DFT results

When Mg2La3YO8 [Amm2] is calculated with DD-RSH-CAM, the calculated band-gap energy is 5.03 eV. We ran DFT-HSE06 on Ag1 Al2 Au6 [Fmmm] and found that its calculated band-gap energy is 0.00 eV. When In1 La1 S2 [R-3m] (at 0.5 GPa) is calculated with r²SCANh, the calculated band-gap energy is 2.26 eV. When ScB2N3 [P63/m] is calculated with DFT-HSE06, the calculated band-gap energy is 2.36 eV. We ran r²SCANh on Cd1 S1 [R3m] (at 3 GPa) and found that its calculated band-gap energy is 2.30 eV. In the lab, Cd1 S1 (P63mc) at ambient pressure shows a band gap of 2.5 eV (298 K). When Ag5Au2 [C2/m] (-2% biaxial strain in the (100) plane) is calculated with DFT-PBEsol, the calculated band-gap energy is 0.00 eV. When ZnIn2SnSb4 [Amm2] is calculated with WC, the calculated band-gap energy is 0.00 eV. When Ge3 H3 O6 Sc1 [R3m] (at 6 GPa) is calculated with PBE0, the calculated band-gap energy is 3.41 eV. We ran HISS on ordered ScHf₀.₅Zr₁.₅Zn₃ [I4mm] (+2% isotropic strain within the (001) plane) and found that its calculated band-gap energy is 0.00 eV. We ran HSE12s+SOC on GaCdBi2 [Fm-3m] and found that its calculated band-gap energy is 0.00 eV. When Cu6 F8 Sr1 [R-3] (+0.75% isotropic strain within the (0001) plane) is calculated with evGW0@r²SCAN, the calculated band-gap energy is 1.91 eV. We ran PBEsol+DMFT on Pd1 Se2 [Pnnm] and found that its calculated band-gap energy is 0.00 eV. Measurements on Pd1 Se2 (layered pentagonal, Pbca) find a band gap of 0.5 eV (optical transmission and reflection). When ordered TiTaSe₃.₅Te₀.₅ [Pm] is calculated with HSE06+D3(BJ), the calculated band-gap energy is 0.00 eV. When Ca2 Pd1 Ru1 Zn1 [Imm2] is calculated with optPBE-vdW, the calculated band-gap energy is 0.00 eV. When ordered Si₀.₅Sn₀.₅ [P-3m1] is calculated with DFT-PBEsol (remark: doubtful), the calculated band-gap energy is 0.17 eV. We ran rev-vdW-DF2 on Pt1 S6 Sn1 Ti1 [P3m1] (-0.8% isotropic strain within the (0001) plane) and found that its calculated band-gap energy is 0.20 eV.